Simulation summary

Fe₂PtNi [Pmmm]
functional: r2SCAN
density of states within about 0.2 eV of the Fermi level: 0.572 states/eV per atom
mean Fermi velocity: 4.828 10⁵ m/s
spin polarisation near the Fermi level: -50.82 %
largest spin moment on one atom: 3.015 μB

rutile vanadium(IV) oxide
functional: PET-OMAD-S (machine-learned potential)
volume: 9.5 Å³ per atom
experiment: volume = 9.77 Å³/atom (diffraction)

Hf₃Ge₃N₈ [R3̄m]
functional: PBE
volume: 12.0 Å³ per atom

hafnium mononitride [P6₃/mmc], ε_biax = +1% in the (0001) plane
functional: PBE
density of states at the Fermi level: 0.274 states/eV per atom
energy relative to the unstrained cell: 4.230 meV/atom
mean in-plane stress, positive in tension: 6.000 GPa